According to HSE06, As₄Cd₂GeSn (I4̄, #82) has a V/N of 26.8 A^3/atom.
According to PBEsol, CFKO₃Sr (P6̄m2, #187) has a lowest optical-branch frequency at the BZ center (negative for an imaginary mode) of 60.15 cm^-1.
According to r2SCAN, Cu2ZnSnS3Se (P1) (+1% uniaxial strain along [010]) has a lattice parameter along the a axis of 5.459 Å, a lattice constant b of 5.540 Å, a cell length c of 6.700 Å, a crystal density of 4.890 g/cc, an average nearest-neighbor distance of 2.337 Å and a shortest Sn nearest-neighbour distance of 2.448 Å.
According to PBEsol, MgZn2Cd3Se3Te3 (Cm) (remark: doubtful: the gap is so narrow that the bands may be inverted) has a hole conductivity effective mass (directional harmonic mean) of 0.149 m_0.
At the BEEF-vdW level, kesterite-type Cu₂GeSe₄Zn shows an E_f of -0.37 eV per atom.
According to PBEsol, intermetallic NbPt (P4/nmm, #129) (on the lattice of WPt) has a room-temperature resistivity of 11.1 micro-ohm cm.
At the PBEsol level, the strontium aluminum gallium selenide SrAlGaSe₄ (Ama2, #40) (remark: doubtful) shows a hole conductivity effective mass (directional harmonic mean) of 0.665 m_0.
At the r2SCAN level, LaNbO₈Si₂ (I4̄, #82) shows a crystal density of 5.385 g/cc, an average nearest-neighbor distance of 1.742 Å, a lattice parameter along the a axis of 4.796 Å, a cell length c of 11.15 Å and a mean distance d_avg of the 8 nearest atoms from the La site of 2.444 Å.
At the PBEsol level, intermetallic Ba₂GaAl (R3m, #160) (+3% biaxial strain in the (0001) plane) shows a theoretical band gap Eg of 0.00 eV.
At the PBEsol level, intermetallic Mg₄IrCu₃ (P4/mmm, #123) (remark: without LO-TO splitting) shows a top zone-centre optical mode of 318 cm^-1.
According to DD-r2SCANH, the strontium telluride SrTe (P6₃/mmc, #194) (at 3 GPa) has a theoretical band gap Eg of 3.01 eV. In experiments on SrTe (Fm-3m) at ambient pressure, the smallest direct gap is 3.6 eV (optical spectroscopy).
At the r2SCAN level, In2MnHgF6 (Fm-3m) shows a V/N of 18.8 A^3/atom.